Computed values

1. Y2Ag2TeSSe2 (space group No. 8): r²SCAN hole mass (harmonic mean over directions) 0.444 m_e, highest zone-centre vibration of the computed cell 260.0 cm⁻¹, energy of mixing from YAgSSe and YAgTeSe in the Cmm2 structure 7.212 meV/atom
2. Ba2H2BrCl3 (space group No. 6): r²SCAN (remark: doubtful) electron effective mass 0.63 m_e
3. NbReSe2Te2 (space group No. 156): BEEF-vdW volume 25.1 Å³/atom
4. MgZnSSe (space group No. 160), pressurized to 1 GPa: HISS computed band gap 3.24 eV
5. In4AlP5 (space group No. 119): WC hole mass (harmonic mean over directions) 0.175 m_e
6. V3Ag (space group Cmmm): vdW-DF3-opt1 formation energy 0.14 eV/atom
7. HfPbSe3Te (space group No. 156): vdW-DF3-opt1 volume 27.1 Å³/atom
8. MgMnCo2 (space group No. 123), -2.25% equibiaxial strain in (001), other strain components zero: TM density of states within about 0.2 eV of the Fermi level 0.680 states/eV per atom, mean Fermi velocity 2.444 10⁵ m/s, spin polarisation near the Fermi level 57.44 %, largest spin moment on one atom 2.033 μB, energy relative to the unstrained cell 13.49 meV/atom, mean in-plane stress, positive in tension -8.725 GPa
9. Y2BiO2 (space group No. 139), +2.4% equibiaxial strain in (100), other strain components zero: SevenNet-l3i5 (machine-learned potential) (remark: without LO-TO splitting) highest zone-center phonon 470 cm-1
10. Ta3AlC2 (space group P63/mmc), +1.5% uniaxial strain along [0001]: r²SCAN (remark: without LO-TO splitting) highest zone-center phonon 690 cm-1
11. V2SiMoC4 (space group No. 156), biaxial ε∥ = -0.5%, (0001) plane: r²SCAN density of states within about 0.2 eV of the Fermi level 0.484 states/eV per atom, energy relative to the unstrained cell 0.538 meV/atom, mean in-plane stress, positive in tension -1.558 GPa
12. tetragonal lanthanum orthovanadate (space group No. 141): r²SCAN elastic constant C33 293.6 GPa, elastic constant C44 37.41 GPa, Poisson's ratio (Hill average) 0.361, longitudinal speed of sound in a polycrystal 5.968 km/s, transverse speed of sound in a polycrystal 2.783 km/s, elastic Debye temperature 376.6 K
13. RbScTe2 (space group No. 166), +1% strain applied along the [1-100] axis: r²SCAN lattice constant a 4.362 Å, lattice constant c 25.27 Å, density 4.643 g/cm³, mean distance to the nearest neighbour 3.134 Å, shortest distance from Te to its first shell of neighbours 2.971 Å, longest distance from Te to its first shell of neighbours 2.985 Å
14. Sc3As2Se (space group No. 71): r2SCAN+SOC computed band gap 0.00 eV
15. Ag2ZnSiS2Se2 (space group No. 42), fixed Ag2ZnGeS2Se2 cell: PBEsol (remark: without LO-TO splitting) highest zone-center phonon 443 cm-1
16. Ag2SnF6 (space group No. 162): HSE06 computed band gap 3.16 eV
17. rock-salt boron monophosphide: PBEsol density of states within about 0.2 eV of the Fermi level 0.376 states/eV per atom, mean Fermi velocity 10.93 10⁵ m/s
18. VFeP (space group No. 194): PBEsol (remark: without LO-TO splitting) highest zone-center phonon 394 cm-1
19. TaCo2 (space group No. 65): HSE12 volume 12.3 Å³/atom [lab value: TaCo2 (Fd-3m): volume = 12.59 Å³/atom (diffraction)]
20. β-KrF2 (space group P42/mnm): BEEF-vdW formation energy -0.12 eV/atom [lab value: KrF2 (solid): formation enthalpy = 18.8 kJ/mol, or 0.0649 eV/atom (298 K)]
21. Ba3PtAu2Sb3 (space group No. 155), fixed Ba3PtAu2As3 cell: r²SCAN density of states within about 0.2 eV of the Fermi level 0.179 states/eV per atom
22. Cu2In (space group No. 63), pressurized to 8 GPa: r²SCAN longest distance from In to its first shell of neighbours 3.375 Å, change in volume -6.798 %
23. YCuSn (space group P63mc), on the lattice of YAuSn: HISS+SOC density of states within about 0.2 eV of the Fermi level 0.103 states/eV per atom
24. InAlN2 (space group R-3m): MN15-L computed smallest direct gap 2.857 eV [lab value: Al0.5In0.5N (alloy, wurtzite, P63mc): optical gap = 2.56 eV (film, sputtered on sapphire, degenerate n-type 10^20-10^21 cm-3, Burstein-Moss shifted)]
25. Li2Ba2SbBi (space group No. 187): PBE0 computed smallest direct gap 1.910 eV
26. Sc2SeP (space group No. 166): r²SCAN resistivity from phonons at 300 K (in the basal plane) 15.30 μΩ cm, resistivity from phonons at 300 K (along c) 26.91 μΩ cm, electron-phonon coupling constant λ 0.262, electrons' mean free path at 300 K 9.081 nm
27. HfTiNb8 (space group Cmmm), +1.5% biaxial strain in the (010) plane: PBEsol lattice constant a 4.714 Å, lattice constant b 22.85 Å, lattice constant c 3.316 Å, density 9.014 g/cm³, mean distance to the nearest neighbour 2.786 Å, shortest distance from Nb to its first shell of neighbours 2.741 Å
28. fluorite-type cobalt disilicide (space group No. 225), -2% strain applied along the [111] axis: PBEsol density of states within about 0.2 eV of the Fermi level 0.340 states/eV per atom, mean Fermi velocity 7.455 10⁵ m/s, Drude plasma energy (mean over directions) 6.457 eV, Drude plasma energy (in the basal plane) 6.425 eV, Drude plasma energy (along c) 6.522 eV, resistivity times mean free path, ρλ (mean over directions) 9.292 10⁻¹⁶ Ω m² [lab value: unstrained CoSi2 (Fm-3m): plasma energy = 5.8 eV (optical)]
29. Pt2IrSi3 (space group No. 123): HSE06 volume 13.9 Å³/atom
30. Li2BeSnTe4 (space group No. 82): PBEsol bulk modulus 30 GPa
31. MgMnPt2 (space group No. 47), +1.5% strain applied along the [110] axis: r²SCAN lattice constant a 3.478 Å, lattice constant b 4.187 Å, lattice constant c 4.186 Å, density 12.79 g/cm³, mean distance to the nearest neighbour 2.721 Å, shortest distance from Mg to its first shell of neighbours 2.721 Å
32. LaAlO3 (space group P21/m): PBEsol elastic Debye temperature 473.7 K